Compound	Space group	System	Method	Remark	Result
epsilon-Cu3Sn	Pmmn	sulfur in an interstitial position	r2SCAN	with the framework broken	single-atom sulfur binding energy in the host -1.34 eV
PrTeI	Pmmn	-	HSE06+D3	4f moments left out	net spin moment 0.00 μB/atom
TiV2O4	C2/m	-	r²SCAN+U	-	density 4.79 g/cm^3; energy above the convex hull of competing phases 65 meV per atom; DOS at the Fermi level 0.23 per eV per atom
Gd2SiO5	Pnma	-	an estimate of Ce³⁺'s light (PBEsol ΔSCF and a learned potential's force constants, scaled to measurement)	-	predicted energy of the 5d–4f luminescence of Ce³⁺ 3.07 eV
LiGdO2	Pnma	-	r²SCAN, with HSE06's ε∞	-	εs 15.9
Cd3In2Te6	R3	-	r²SCAN+rVV10	-	mean atomic volume 35.3 Å3/atom
Sc2RhSn6	Cmmm	-	r2SCAN	-	net spin moment 0.00 μB/atom
Mg2HgF6	P42/mnm	-	r²SCAN+rVV10	-	net spin moment 0.00 μB/atom
Th2In	I4/mcm	-	r²SCAN+rVV10	-	ΔHf -0.27 eV per atom
pyroxmangite (MnSiO3)	P-1	neutral O vacancy	r²SCAN+U	-	total magnetic moment difference (cell with one vacancy minus perfect cell) 0.00 Bohr magnetons
SrLa2WO7	P21/c	(101) surface	r²SCAN+rVV10	-	VBM depth below vacuum (semi-local functional) 4.71 eV; electron affinity Eea calculated with a semilocal XC functional 1.46 eV
Cu2ZnSiTe2Se2(111) surface	P1	-	r²SCAN+rVV10	from the mean of two faces 0.5 eV apart; a learned potential puts a cut that couldn't be used 0.12 J/m² lower	VBM depth below vacuum (semi-local functional) 5.49 eV; electron affinity Eea calculated with a semilocal XC functional 4.27 eV
Y2(CN2)3	C2/m	carbon self-interstitial	r2SCAN	-	single-atom carbon binding energy in the host -4.46 eV; V(host + one C atom) − V(host) -0.7 Å³; change in total magnetic moment of the cell on adding one C atom 0.00 Bohr magnetons
La3YO6	R-3	Fe on Y's site	r²SCAN, against HSE06's band edges	-	donor ionization energy ΔED from the conduction band edge 3.76 eV; acceptor ionization energy 3.59 eV; distance of the deepest charge transition level from the closer band edge 1.79 eV
ZnAlPSe	R3m	-	HSE06	-	calculated energy gap 2.91 eV
CuCoS4	P21/c	-	r2SCAN	-	bulk elastic modulus 99 GPa